Calculated properties

1. β-silver aluminium oxide, Hf atom occupying an Al lattice site (Hf_Al), substitution level 1/8: DFT (r2SCAN) unit-cell edge length a 5.486 Å, length of lattice vector b 7.020 Å, c 5.503 Å, avg. dopant–NN distance (4 neighbors) 1.950 Å, change in cell volume per atom 4.037 %
2. hexagonal gallium monotelluride in #194, Fe atom occupying a Ga lattice site (Fe_Ga), substitution level 1/16: rVV10 unit-cell edge length a 4.171 Å, c 16.71 Å, avg. dopant–NN distance (4 neighbors) 2.552 Å, change in cell volume per atom -0.646 %
3. HfO7Sc2Si in #8, Se atom occupying an O lattice site (Se_O) (site 3 of 5), 3.57% Se-doped: hybrid DFT (HSE06) unit-cell edge length a 6.818 Å, length of lattice vector b 8.459 Å, c 5.305 Å, average distance from the impurity site to its closest neighbour 2.235 Å, change in cell volume per atom 2.479 %
4. TiAuAl in P63/mmc: DFT (r2SCAN) unit-cell edge length a 4.419 Å, c 5.754 Å, density 9.278 g/cm³, average distance from each atom to its closest neighbor 2.660 Å, minimum interatomic distance 2.551 Å; vs experiment: a = 4.41 Å (diffraction)
5. Ca3In2Mg2, film with its surfaces parallel to the (001) planes, thickness t ≈ 10 Å (ordered-cell indices): DFT (PBEsol) unit-cell edge length a 3.717 Å, length of lattice vector b 5.017 Å, average distance from each atom to its closest neighbor 3.108 Å, thickness t measured between outermost atomic centres 8.322 Å
6. Al5Ga2InP8 in #6: DFT (r2SCAN) unit-cell edge length a 6.410 Å, length of lattice vector b 3.893 Å, c 13.51 Å
7. A15 Mo3Sn, Ge atom occupying a Mo lattice site (Ge_Mo), substitution level 1/24: DFT (r2SCAN) unit-cell edge length a 5.101 Å, avg. dopant–NN distance (14 neighbors) 2.986 Å, change in cell volume per atom 0.433 %
8. CoGaRuSi in #216: DFT (r2SCAN) unit-cell edge length a 5.766 Å
9. AlRh2Sc3 in #123: DFT (r2SCAN) unit-cell edge length a 3.249 Å, c 9.932 Å, density 5.822 g/cm³, average distance from each atom to its closest neighbor 2.800 Å, minimum interatomic distance 2.767 Å
10. FeHf2V3 in #166: DFT (r2SCAN) unit-cell edge length a 5.168 Å, c 11.98 Å
11. Cd5S4Se3Zn2 in #160: DFT (r2SCAN) unit-cell edge length a 4.118 Å, c 71.71 Å
12. HfS6Se2Zr3 in #8, Bi atom occupying a Se lattice site (Bi_Se) (site 1 of 2), 12.5% Bi-doped: r2SCAN+D3(BJ) unit-cell edge length a 25.04 Å, length of lattice vector b 3.668 Å, c 6.400 Å, avg. dopant–NN distance (3 neighbors) 3.034 Å, change in cell volume per atom 1.174 %
13. Br2LuS2Sc, I atom occupying a Br lattice site (I_Br) (next to 2 Lu) in a sheet, substitution level 1/12: hybrid DFT (HSE06) unit-cell edge length a 3.871 Å, length of lattice vector b 5.183 Å, thickness t measured between outermost atomic centres 6.272 Å, avg. dopant–NN distance (2 neighbors) 2.977 Å, areal strain based on area per atom 0.224 %
14. Ti2V5W5 in P3m1, Ta substituting for V (next to 2 Ti, 3 V and 9 W), 1 in 15: DFT (r2SCAN) unit-cell edge length a 4.383 Å, c 10.80 Å, avg. dopant–NN distance (14 neighbors) 2.897 Å, change in cell volume per atom 0.867 %
15. AgF6Na in #148: DFT (r2SCAN) unit-cell edge length a 5.075 Å, c 14.59 Å
16. CsKNa2Te2 in #99, As atom occupying a Te lattice site (As_Te) (site 2 of 2), substitution level 1/8: DFT (r2SCAN) unit-cell edge length a 5.163 Å, c 8.479 Å, avg. dopant–NN distance (4 neighbors) 3.078 Å, change in cell volume per atom -1.392 %